## AuCuIn2O4 (#187)
PET-MAD-S 1.6 (machine-learned potential) results
lowest zone-centre optic mode frequency (negative when imaginary): 32.45 cm-1
direction-averaged lattice contribution to the thermal conductivity at 300 K: 13.04 W/m-K
κ_lat ⊥ c at 300 K: 13.64 W/m-K
c-axis component of the lattice thermal conductivity tensor at 300 K: 11.85 W/m-K
average κ_L at 300 K (isotopically pure): 13.13 W/m-K

## WC-type niobium(III) nitride, at a pressure of 7.5 GPa
DFT-r2SCAN results
length of lattice vector a: 2.930 angstrom
c-axis lattice parameter: 2.859 angstrom
D_calc: 8.353 g/cm^3
mean nearest-neighbor separation: 2.215 angstrom
shortest N nearest-neighbour distance: 2.215 angstrom
longest N bond length in the first coordination shell: 2.215 angstrom
measured: NbN (NaCl type, Fm-3m) at ambient pressure: density = 8.4 g/cm³; NbN (WC type, P-6m2) at ambient pressure: a = 2.95 Å (Nb-rich limit of homogeneity range)

## Ti2NbAl9 (Fmmm)
rev-vdW-DF2 results
average DOS within approximately ±0.4 eV of the Fermi level: 0.363 states/eV per atom

## CaZnSi3 (I4mm)
DFT-r2SCAN results
D_calc: 3.442 g/cm^3
mean nearest-neighbor separation: 2.595 angstrom
length of lattice vector a: 4.409 angstrom
c-axis lattice parameter: 9.418 angstrom
Zn-site bond length averaged over the 5 nearest neighbours: 2.491 angstrom

## Ba2AgAuO4 (#12)
OFR2 results
electron band mass: 0.65 mₑ

## Mg2SiTe2Se2 (#42)
vdW-DF results
arithmetic mean of the Voigt and Reuss shear moduli: 11.90 GPa
E_VRH: 30.55 GPa
highest Γ-point phonon frequency of the simulation cell: 374.7 cm-1
enthalpy of mixing ΔH_mix from the I-42m end members Mg2SiSe4 and Mg2SiTe4: 7.962 meV/atom
Poisson's ratio (Voigt–Reuss–Hill average): 0.284
longitudinal wave speed c_L in a polycrystal: 3.322 km/s

## SrPbSn2O6 (#44)
DFT-PBEsol results
low-frequency dielectric constant: 45

## TaNb5N6 (#187)
r2SCAN+SOC results
average DOS within approximately ±0.4 eV of the Fermi level: 0.193 states/eV per atom

## tellurium(IV) oxide (#43), at a pressure of 15 GPa
DFT-HSE06 results
remark: doubtful: two programs disagree under PBEsol
length of lattice vector b: 10.19 angstrom

## dizinc titanate (#74)
SevenNet-l3i5+D3(BJ) (machine-learned potential) results
remark: without LO-TO splitting
highest Γ-point phonon frequency: 665 cm-1
measured: Zn2TiO4 (alloy, Fd-3m): highest zone-centre phonon = 721 cm⁻¹ (295 K, polarized Raman)

## CaSnSe2 (#123)
DFT (LDA) results
bulk elastic modulus: 59 GPa

## Sr5Bi2O2 (#123)
DFT-HSE06 results
volume: 29 Å³ per atom

## rock-salt TaC (Fm-3m)
MS2 results
average DOS within approximately ±0.2 eV of the Fermi level: 0.303 states/eV per atom
mean carrier speed at the Fermi energy: 9.838 10⁵ m/s

## Sc2GaAl (#225)
DFT-PBEsol results
formation enthalpy: -0.5 eV per atom

## Ga5P2As2Sb (#160), at a pressure of 3 GPa
DFT-HSE06 results
calculated band-gap energy: 0.7 eV

## Lu3AgO6 (#10)
DFT-r2SCAN results
electron band mass: 1.00 mₑ